First-principles data

At the WC level, Pt4GeSi3 (space group Pm) (remark: doubtful: it includes the strain energy of another functional's geometry) shows a formation energy of -0.66 eV per atom.
According to DFT (LDA), Ga2PBi (space group R3m) ([0001] axis strained uniaxially by -3%) has a density of states within about 0.2 eV of the Fermi level of 0.105 states/eV per atom, an energy relative to the unstrained cell of 7.327 meV/atom and a uniaxial stress, positive in tension of -3.266 GPa.
According to DFT-PBE, HfZrNb2O8 (space group P-4m2) (-2% biaxial strain in the (001) plane) has a strain normal to the (001) plane of 1.149 %.
According to B3LYP, 4H-carbon has a calculated smallest direct gap of 7.156 eV. Measurements on C (diamond, Fd-3m) find a smallest direct gap of 7.12 eV (single crystal, 133 K, reflectance).
According to DFT-PBEsol, Al6CoRhRu4 (space group P4mm) (under biaxial strain of +1.5% in the (001) plane) has a density of states within about 0.4 eV of the Fermi level of 0.569 states/eV per atom, an energy relative to the unstrained cell of 6.574 meV/atom and a mean in-plane stress, positive in tension of 5.438 GPa.
At the rev-vdW-DF2 level, PbSiCSn (space group R3m) shows a volume of 20.0 Å³ per atom.
At the MACE-MPA-0 (machine-learned potential) level, VTaCSi (space group R3m) shows a volume of 13.0 Å³ per atom.
According to DFT-PBE, an isolated sheet of MnClI (remark: not the ground state; doubtful) has an electron affinity of 4.34 eV.
At the PBE+D3(BJ) level, Mo4S5Se3 (space group Pm) (25% unlike-species pairs, Pm ordering) shows a formation energy of -0.89 eV per atom.
According to DFT (LDA), Bi2O2Se (bismuth oxyselenide) (space group I4/mmm) has a volume of 18.1 Å³ per atom. In the lab, Bi2O2Se (I4/mmm) shows a volume of 18.49 Å³/atom (diffraction).
According to DFT-r2SCAN, TaSi (space group P63/mmc) (under 1.5 GPa) (remark: doubtful) has a mean Fermi velocity of 4.101 10⁵ m/s.
According to DFT-PBE, GaIn2PAs2 (space group I-4m2) (remark: doubtful) has an elastic constant C44 of 39.36 GPa, a Poisson's ratio (Hill average) of 0.274, a Vickers hardness (empirical estimate) of 4.456 GPa, a longitudinal speed of sound in a polycrystal of 4.351 km/s, a transverse speed of sound in a polycrystal of 2.429 km/s and an elastic Debye temperature of 269.8 K.
According to DFT-PBE, HfZrS4 (space group P-4m2) has a density of 5.332 g/cm³, a mean distance to the nearest neighbour of 2.544 Å, a lattice constant a of 4.398 Å, a lattice constant c of 6.407 Å and a mean distance from the S site to its 2 nearest neighbours of 2.544 Å.
According to DFT-PBEsol, TaNbW2 (space group P2/m) (+1% biaxial strain in the (001) plane) has a lattice constant a of 2.814 Å, a lattice constant b of 4.568 Å, a lattice constant c of 5.258 Å, a density of 16.02 g/cm³, a mean distance to the nearest neighbour of 2.748 Å and a shortest distance from W to its first shell of neighbours of 2.745 Å.
According to DFT-PBEsol, MgZnSe2 (space group Pmn21) has a volume of 24.2 Å³ per atom.
At the GW (G0W0 from LDA) level, CaTiO3 (space group Pm-3m) (on the lattice of PbTiO3) shows a calculated smallest direct gap of 3.803 eV. Measurements on unstrained CaTiO3 (orthorhombic perovskite, Pnma) find a smallest direct gap of 3.5 eV (Gamma-Gamma, approximate).
At the PET-MAD-S 1.6 (machine-learned potential) level, Nb2CS (space group Pmc21) (under 4.5 GPa) shows a volume of 14.8 Å³ per atom.
At the DFT-PBE level, Sn5Si7 (space group Cm) (remark: doubtful: it includes the strain energy of another functional's geometry) shows a formation energy of 0.16 eV per atom.
At the r2SCAN+rVV10 level, 1T-vanadium disulfide (with the lattice vectors of TiS2) shows a density of states within about 0.2 eV of the Fermi level of 0.424 states/eV per atom, a mean Fermi velocity of 1.284 10⁵ m/s, a spin polarisation near the Fermi level of 95.92 % and a largest spin moment on one atom of 1.253 μB.
At the DFT-PBEsol level, Zr2Hf2C3N (space group R-3m) (under biaxial strain of -2.4% in the (0001) plane) shows a volume of 11.8 Å³ per atom.
At the GFN1-xTB (tight binding) level, NiSi2 (nickel disilicide) (space group Fm-3m) (under biaxial strain of +0.75% in the (001) plane) shows a lowest optical phonon at the zone centre (negative if imaginary) of 171.5 cm⁻¹.
According to DFT (LDA), BaCaHfTiO6 (space group I-4) (-1.5% biaxial strain in the (001) plane) has a strain normal to the (001) plane of 1.036 %.
At the DFT-r2SCAN level, an isolated sheet of SnVS4 (ε_biax = +2% in plane) shows a density of states within about 0.2 eV of the Fermi level of 0.332 states/eV per atom, a spin polarisation near the Fermi level of 81.51 % and a largest spin moment on one atom of 0.986 μB.
At the DFT-PBEsol level, NbZrHf2S8 (space group P-4m2) shows a calculated band gap of 0.00 eV.